Benchmark for 15R-SiC (R3m)

Density: calculated: r²SCAN 3.22 g/cm³; GGA-PBE 3.171 g/cm³; GGA-PBEsol 3.216 g/cm³; HSE 3.238 g/cm³; LDA 3.259 g/cm³ | measured: 3.21 g/cm³ (15R); 3.24 g/cm³ (15R, 298 K, from lattice parameters)
Formation energy: calculated: r²SCAN -0.299 eV/atom; GGA-PBEsol -0.274 eV/atom; SevenNet-0 (machine-learned potential) -0.28 eV/atom; LDA -0.281 eV/atom; MACE-MPA-0 (machine-learned potential) -0.276 eV/atom; PBE+D3(BJ) -0.33 eV/atom; SevenNet-0+D3(BJ) (machine-learned potential) -0.328 eV/atom; PET-MAD-S 1.6+D3(BJ) (machine-learned potential) -0.363 eV/atom; PET-OMAD-S (machine-learned potential) -0.272 eV/atom; r2SCAN+D3(BJ) -0.384 eV/atom; GGA-PBE -0.272 eV/atom; PET-OMat-S (machine-learned potential) -0.263 eV/atom; PBE+D4 -0.329 eV/atom; RPBE -0.273 eV/atom | measured: -65.6 kJ/mol, or -0.34 eV/atom (formation enthalpy, 15R, 298 K)
Young's modulus: calculated: r²SCAN 469 GPa | measured: 442 GPa (15R, single crystal, 298 K, nanoindentation, Lely platelet)
Lattice constant c: calculated: r²SCAN 37.77 Å; HSE 37.7 Å; GGA-PBEsol 37.79 Å; GGA-PBE 37.96 Å; LDA 37.63 Å | measured: 37.801 Å (15R); 37.82 Å (15R); 37.7 Å (15-layer polytype)
Bulk modulus: calculated: r²SCAN 228 GPa | measured: 224 GPa (15R, XRD)
Lattice constant a: calculated: GGA-PBE 3.094 Å; GGA-PBEsol 3.08 Å; HSE 3.073 Å; LDA 3.067 Å; r²SCAN 3.078 Å | measured: 3.079 Å (15R); 3.08 Å (15-layer polytype); 3.073 Å (15R)
Static dielectric constant: calculated: GGA-PBE 10.55; r²SCAN 9.938; GGA-PBEsol 10.61 | measured: 9.7 (15R, in the basal plane); 9.66 (15R, in the basal plane, 300 K); 10.09 (15R, along c, 300 K)
Electronic dielectric constant: calculated: r2SCAN shifted to the HSE06 gap 6.24; HSE 6.44; r²SCAN 6.612; GGA-PBE 7.114; r2SCAN+D3(BJ)-ATM 6.612; GGA-PBEsol 7.185 | measured: 6.52 (15R, in the basal plane, 300 K)
Band gap: calculated: LDA (VWN) 1.91 eV; HSEsol 2.84 eV; GW (G0W0 from r2SCAN) 3.20 eV; revTPSS 1.81 eV; BLYP 2.26 eV; mBJ 2.91 eV; PBE0 3.61 eV; r²SCAN 2.33 eV; mTASK 2.74 eV; vdW-DF-C09 1.89 eV; PBE+D3 1.97 eV; HSE 2.88 eV; GGA-PBEsol 1.84 eV; AK13 2.77 eV | measured: 2.9 eV (15R, 300 K); 3.0 eV (15R, indirect)
Electron mass: calculated: r²SCAN 0.348 m_e; PBE+D3 0.356 m_e; r2SCAN, without spin-orbit coupling, over all directions 0.5 m_e; AM05 0.346 m_e; BLYP 0.37 m_e; LDA 0.342 m_e; BLYP+D3(BJ) 0.37 m_e; WC 0.348 m_e; GGA-PBE 0.35 m_e; revTPSS 0.335 m_e; optB88-vdW 0.364 m_e; GGA-PBEsol 0.345 m_e; mBJ 0.385 m_e; GFN1-xTB (tight binding) 0.554 m_e | measured: 1 m_e (15R)